First-principles data

At the r2SCAN level, w-BN in P6₃mc shows a minimum optical phonon frequency ω_min at the Γ point (imaginary modes negative) of 487.3 cm-1 and an average electronic part of the relative permittivity of 4.465. In the lab, BN (phase not stated) shows an electronic permittivity of 4.5 (optical dielectric constant).
At the PBE level, tetragonal PbTiO3 in P4mm (-1% biaxial strain in the (001) plane) shows a minimum optical phonon frequency ω_min at the Γ point (imaginary modes negative) of 94.94 cm-1, an average electronic part of the relative permittivity of 6.119, an isotropically averaged refractive index n(λ → ∞) of 2.474 and an extraordinary minus ordinary refractive index of -0.051. In experiments on unstrained PbTiO3 (P4mm), the electronic permittivity is 6.25 and the refractive index is 2.668 (ceramic, at 633 nm, 300 K, ellipsometry).
At the LDA level, zincblende CdO ((110) in-plane biaxial strain of -2%) shows a minimum optical phonon frequency ω_min at the Γ point (imaginary modes negative) of 350.3 cm-1.
According to r2SCAN, hexagonal MoN in P6₃/mmc (-2.4% biaxial strain in (0001), no Poisson relaxation) has a minimum optical phonon frequency ω_min at the Γ point (imaginary modes negative) of 124.0 cm-1.
According to PBEsol, trigonal Ge₃S₂Se in P3̄m1 has a minimum optical phonon frequency ω_min at the Γ point (imaginary modes negative) of -89.01 cm-1.
At the SevenNet-l3i5 (machine-learned potential) level, orthorhombic SnGeSiCO₈ in Imm2 shows a minimum optical phonon frequency ω_min at the Γ point (imaginary modes negative) of -31.15 cm-1.
At the PET-MAD-S 1.6 (machine-learned potential) level, trigonal Sn₂K₂CS in P3m1 shows a minimum optical phonon frequency ω_min at the Γ point (imaginary modes negative) of 33.33 cm-1.
According to PBEsol, a freestanding sheet of VO₂ (lattice parameters set to NbO₂ values) has a minimum optical phonon frequency ω_min at the Γ point (imaginary modes negative) of -115.7 cm-1.
At the PBEsol level, tetragonal Nb₂CuRu in P4/mmm shows a minimum optical phonon frequency ω_min at the Γ point (imaginary modes negative) of 118.0 cm-1.
At the PBEsol level, rhombohedral CdGeO₃ in R3̄c ((0001) in-plane biaxial strain of +1%) shows a minimum optical phonon frequency ω_min at the Γ point (imaginary modes negative) of 64.75 cm-1.
According to non-SCC DFTB (tight binding), alpha-cristobalite SiO₂ (at 6 GPa) has a minimum optical phonon frequency ω_min at the Γ point (imaginary modes negative) of 81.37 cm-1.
At the MACE-MPA-0 (machine-learned potential) level, orthorhombic Hf₂ZrPb₃O₉ in Cmm2 shows a minimum optical phonon frequency ω_min at the Γ point (imaginary modes negative) of -59.93 cm-1.